Simulation summary

At the PET-OMat-S+D3(BJ) (machine-learned potential) level, Cd5HgSe4Te2 (P3m1) shows a bulk modulus of 45 GPa. At the DFT-PBEsol level, Al3Ga3Sb4As2 (P3m1) shows a bulk modulus of 57 GPa. According to MACE-MPA-0 (machine-learned potential), Ge5Si7C4 (Pm, no. 6) has a bulk modulus of 120 GPa. According to PET-OMat-S (machine-learned potential), Hf2Zr5C3N4 (R3m, no. 160) has a bulk modulus of 233 GPa. At the SevenNet-l3i5 (machine-learned potential) level, Ca2Ir4ZnSi3 (P-4m2) shows a bulk modulus of 154 GPa. According to DFT (r2SCAN), Co4Ga3Ge (R-3m, no. 166) has a bulk modulus of 189 GPa. At the DFT (r2SCAN) level, Sc4AuAg2Cd (R-3m, no. 166) shows a bulk modulus of 90 GPa. According to PET-OMAD-S (machine-learned potential), PbCdSnSe3 (P3m1, no. 156) has a bulk modulus of 55 GPa. According to PET-OMat-S (machine-learned potential), Cu5AgP (P4/mmm, no. 123) has a bulk modulus of 119 GPa. At the rVV10 level, Ca2FeO3Br (P4/nmm, no. 129) (remark: not the ground state) shows a bulk modulus of 51 GPa. According to DFT-PBEsol, AuCu2Ag (I-4m2, no. 119) has a bulk modulus of 155 GPa. At the PET-OMat-S (machine-learned potential) level, In5AgSeS7 (R3m, no. 160) shows a bulk modulus of 58 GPa. According to hybrid DFT (HSE06), Hf2NiAl3 (R-3m, no. 166) has a bulk modulus of 137 GPa. At the DFT (r2SCAN) level, cadmium orthosilicate (I4/mmm, no. 139) shows a bulk modulus of 203 GPa. In experiments on Cd2SiO4 (Fddd), the bulk modulus is 119.2 GPa (single crystal, 298 K, single-crystal X-ray diffraction in a diamond-anvil cell to 9.51 GPa). According to DFT-PBEsol, RaMgSbH (P3m1, no. 156) has a bulk modulus of 35 GPa. At the DFT-PBEsol level, RuRhP (F-43m) shows a bulk modulus of 258 GPa. According to SevenNet-l3i5 (machine-learned potential), ScGaF6 (R-3, no. 148) has a bulk modulus of 22 GPa. At the SevenNet-0 (machine-learned potential) level, Co2NiMoO6 (R3, no. 146) shows a bulk modulus of 139 GPa. According to PET-OMat-S (machine-learned potential), Sr3Fe2O4F2 (I4/mmm) has a bulk modulus of 81 GPa. According to DFT-PBEsol, PbTe2 (Pa-3, no. 205) has a bulk modulus of 34 GPa. At the DFT (r2SCAN) level, Cd3Hg2Se4Te (Imm2, no. 44) shows a bulk modulus of 48 GPa. At the HSE06+D3(BJ) level, C6H8Br4Hg2N2 (P-1, no. 2) shows a bulk modulus of 11 GPa. At the DFT-PBEsol level, ZnTiGa2 (P4/mmm, no. 123) (lattice fixed to that of MgTiGa2) shows a bulk modulus of 76 GPa. At the DFT (LDA) level, Li2CdIn (Fm-3m, no. 225) shows a bulk modulus of 48 GPa. At the BEEF-vdW level, LaCoGa6 (P4/mmm, no. 123) shows a bulk modulus of 76 GPa. At the rVV10 level, La3Se4 (R-3m, no. 166) shows a bulk modulus of 35 GPa. At the PET-MAD-S 1.6 (machine-learned potential) level, K5HBr4 (R-3m, no. 166) shows a bulk modulus of 14 GPa. At the MACE-MPA-0 (machine-learned potential) level, Ca2PbBiO6 (R3, no. 146) shows a bulk modulus of 103 GPa. According to PET-OMat-S (machine-learned potential), NbOs3 (Pm-3m, no. 221) has a bulk modulus of 298 GPa. According to PET-OMat-S (machine-learned potential), TaSb (P213, no. 198) has a bulk modulus of 138 GPa. According to DFT-PBEsol, NbIr (Pnma, no. 62) has a bulk modulus of 269 GPa. Experiment gives NbIr (CuAu type, P4/mmm) a bulk modulus of 301 GPa. According to MACE-MPA-0 (machine-learned potential), ZrIrGa5 (P4/mmm, no. 123) has a bulk modulus of 118 GPa.